First-principles data

At the DFT (PBEsol) level, LaRh2CoGa4 (R-3m) shows a volume of 16.4 Å³/atom.

According to DFT (PBEsol), InGa2Y2ScN6 (Amm2, orthorhombic) has a volume of 14.0 Å³/atom.

According to PET-OMat-S (machine-learned potential), YHfSb (P4/nmm, tetragonal) has a volume of 25.2 Å³/atom.

At the PET-OMAD-S (machine-learned potential) level, WGe2 (Fmmm) shows a volume of 14.9 Å³/atom.

According to rev-vdW-DF2, SnGeS2Se2 (C2/m, monoclinic) has a volume of 23.4 Å³/atom.

According to DFT (PBEsol), AuInO2 (R-3m, rhombohedral) has a volume of 14.6 Å³/atom.

According to r2SCAN meta-GGA, Cs2AgPbBr6 (I4/m, tetragonal) has a volume of 35.8 Å³/atom.

At the r²SCAN+rVV10 level, NiAs-type cobalt monoantimonide (P63/mmc, hexagonal) shows a volume of 16.3 Å³/atom. In the lab, it shows a volume of 16.79 Å³/atom (diffraction).

At the r²SCAN+rVV10 level, γ-manganese dioxide (C2/m, monoclinic) (remark: not the ground state) shows a volume of 9.5 Å³/atom. In experiments on it, the volume is 9.73 Å³/atom (diffraction).

At the TPSS level, silver aluminum sulfide (P3m1, trigonal) shows a volume of 18.5 Å³/atom. Measurements on AgAlS2 (P3m1) find a volume of 18.14 Å³/atom (diffraction).

At the DFT (PBEsol) level, Lu8O8H5F3 (R3m, rhombohedral) shows a volume of 11.9 Å³/atom.

At the r2SCAN meta-GGA level, MgAgCuIn (F-43m, cubic) shows a volume of 17.2 Å³/atom.